Zn4GeSiO8 in P3m1 | DFT (PBE) | V/N: 11.3 Å3/atom
GaAl2N3 in Cm, Cm ordering, 39% unlike pairs | PET-MAD-S 1.6 (machine-learned potential) | V/N: 10.7 Å3/atom
CsBaClI2 in Pmmm, fixed CsPbClI2 cell | DFT (PBEsol) | computed VBM–CBM gap: 3.02 eV
Zn4S2SeTe in Pmm2, biaxial ε∥ = -2%, (010) plane | DFT (PBEsol) | largest Se–ligand distance in the first coordination shell: 2.431 angstrom | relative change in the (010) interplanar spacing: 1.600 %
AlBN2 in C2/m | DFT-LDA (remark: doubtful: it includes the strain energy of another functional's geometry) | formation energy per atom: -1.07 eV per atom
platinum monogermanide (PtGe) in R-3m | DFT (PBE) | density of states N(E) averaged over approximately EF ± 0.2 eV: 0.467 states/eV per atom | Fermi-surface average of vF: 3.012 10⁵ m/s
InGaP2 in P-4m2 | DFT (PBEsol) | computed VBM–CBM gap: 0.96 eV; vs experiment: InGaP2 (alloy, F-43m): band gap = 1.9 eV (295 K)
Ta2S5 in Cmmm | DFT (PBE) | lowest Γ-point phonon frequency excluding acoustic modes (imaginary reported as negative): -136.3 cm⁻¹